Simulation summary

Task: estimate the HSE06 hybrid DFT result for a neutral O interstitial in In4NP2As (Amm2) (32-atom cell).
Answer: calculated HOMO-LUMO energy gap ΔEHL 0.182 eV

Task: estimate the MS-B86bl result for a neutral Mg vacancy (14-fold site) in Mg6Ag5Sn (No. 12) (24-atom simulation cell, with respect to the elemental phases) (remark: doubtful: it includes the strain energy of another functional's geometry).
Answer: formation energy E_f 1.28 eV

Q: What does SOGGA give for Si substituting for Te in Bi2O2Te (I4/mmm) (1 in 5) (remark: doubtful: it includes the strain energy of another functional's geometry)?
A: The substitutional energy is 3.23 eV.

Measurements on NaInSe2 (R-3m) find a volume of 23.79 Å³/atom (diffraction).
Task: estimate the GGA-PBEsol result for NaInSe2 (No. 166).
Answer: atomic volume 23.8 Å³ per atom

Q: What does r2SCAN meta-GGA give for the (010) surface of La2MnNiO6 (P21/c) (8.1 Å film)?
A: The E_surf is 1.43 J/m^2.

Task: estimate the GAM result for neutral antisite Si on the C sublattice in Ge5Si2C (No. 8) (32-atom simulation cell, with respect to the elemental phases) (remark: doubtful: it includes the strain energy of another functional's geometry).
Answer: formation energy E_f -1.68 eV

Q: What does HSE06 hybrid DFT give for a Br-for-Te substitution (site 2 of 5) in Pb5Cd2Se2Te5 (No. 8) (on 1 of 15 sublattice sites)?
A: The calculated maximum gap around the Fermi energy is 0.705 eV and the calculated HOMO-LUMO energy gap ΔEHL is 0.000 eV.

Task: estimate the GGA-PBEsol result for Mn3Si4 (I4/mmm).
Answer: E_form -0.50 eV/atom

Q: What does GGA-PBEsol give for a Zn-for-Cu substitution in MgAgCu (No. 129) (on 1 of 8 sublattice sites) (remark: doubtful: the k-mesh, or the interpolation on it, may be too coarse)?
A: The cell parameter a is 3.075 Å and the length of lattice vector c is 9.920 Å.

Task: estimate the r2SCAN meta-GGA result for a neutral Pt vacancy in Pt2B (Fddd) (24-atom cell).
Answer: average DOS within approximately ±0.4 eV of the Fermi level 0.268 states/eV per atom

Q: What does GGA-PBEsol give for a Nb2VMo(110) slab (No. 225) (11.2 Å thick layer)?
A: The E_vac − EF is 4.63 eV.

Task: estimate the DFT-LDA result for Mn substituting for Si (site 3 of 3) in 6H-SiC (P63mc) (1 in 24).
Answer: total magnetization of the cell 3 Bohr magnetons and largest single-site spin moment (m_max) 2.751 Bohr magnetons

Task: estimate the r2SCAN+SOC result for a BaLaAl2Ge2(11-20) slab (No. 164) (4.3 Å thick layer).
Answer: E_vac − EF 3.48 eV

Task: estimate the GGA-PBEsol result for RbLi2AcSb2 (No. 12).
Answer: atomic volume 31.0 Å³ per atom

Q: What does optB88-vdW give for a SrCuGe(100) slab (No. 109) (8.6 Å thick layer) (remark: doubtful: it includes the strain energy of another functional's geometry)?
A: The E_surf is 1.04 J/m^2.

Q: What does GGA-PBEsol give for Sc2NbVO8 (No. 38)?
A: The atomic volume is 13.5 Å³ per atom.

Task: estimate the HSE06 hybrid DFT result for a NiGe4(101) slab (No. 125) (3.8 Å thick layer).
Answer: calculated band gap 0.00 eV

Q: What does DFT-LDA give for a Hg-for-In substitution (4-fold site) in ordered In1.5Al0.5Se3 (No. 8) (on 1 of 12 sublattice sites) (remark: doubtful: it includes the strain energy of another functional's geometry)?
A: The substitutional energy is 1.62 eV.

Task: estimate the r2SCAN meta-GGA result for a Mg3Sc4Al(110) slab (No. 123) (12.3 Å thick layer).
Answer: E_surf 1.25 J/m^2

As measured, CsPbI3 (orthorhombic perovskite, Pnma) has an ionisation energy of 6.25 eV (film, UPS with fitted band onset).
Q: What does TASK give for the (001) surface of gamma-CsPbI3 (Pnma) (8.8 Å film)?
A: The ionization energy is 6.07 eV.

Q: What does r2SCAN meta-GGA give for Ga substituting for Zn in Sr3ZnPtO6 (R-3c) (1 in 4)?
A: The cell parameter a is 9.606 Å, the length of lattice vector c is 11.26 Å, the average distance from the dopant site to its 6 nearest neighbors is 2.062 Å and the volume change per atom is 0.263 %.

Q: What does MS-PBEl give for Pb3S2Br2 (No. 12)?
A: The directionally averaged hole effective mass (harmonic mean) is 0.368 m_0.

Task: estimate the r2SCAN meta-GGA result for a CrFeSi(110) slab (No. 216) (9.4 Å thick layer).
Answer: E_vac − EF 4.62 eV

Q: What does v2-sregTM give for Ca2MgAu3Al4 (No. 115)?
A: The average DOS within approximately ±0.4 eV of the Fermi level is 0.488 states/eV per atom.

Q: What does optB88-vdW give for Ag2SiTe3 (No. 14) (remark: doubtful: it includes the strain energy of another functional's geometry)?
A: The E_form is 0.02 eV/atom.

Task: estimate the rev-vdW-DF2 result for Nb substituting for Mo in WMo2Cr (P4/mmm) (1 in 16).
Answer: average DOS within approximately ±0.4 eV of the Fermi level 0.710 states/eV per atom

Task: estimate the SCAN+rVV10 result for neutral antisite Li on the U sublattice in Li2UN2 (No. 164) (30-atom simulation cell, with respect to the elemental phases) (remark: doubtful: it includes the strain energy of another functional's geometry).
Answer: formation energy E_f -1.08 eV

Q: What does HSE06 hybrid DFT give for a neutral W vacancy (site 1 of 2) in W2Ru5Co (Amm2) (32-atom cell)?
A: The average DOS within approximately ±0.4 eV of the Fermi level is 0.574 states/eV per atom.

Q: What does r2SCAN+SOC give for La3P2S (No. 164)?
A: The E_form is -2.09 eV/atom.

Q: What does r2SCAN meta-GGA give for the (11-20) surface of InAl3N2As2 (P3m1) (7.3 Å film)?
A: The conduction band minimum below the vacuum level is 4.33 eV.

Task: estimate the DFT-LDA result for an ordered Mg0.4Zn0.6S0.2Se0.8(010) slab (No. 44) (8.1 Å thick layer).
Answer: conduction band minimum below the vacuum level 3.90 eV

Q: What does r2SCAN+rVV10 give for an AgCuNiSn(010) slab (No. 40) (8.9 Å thick layer)?
A: The E_surf is 1.12 J/m^2.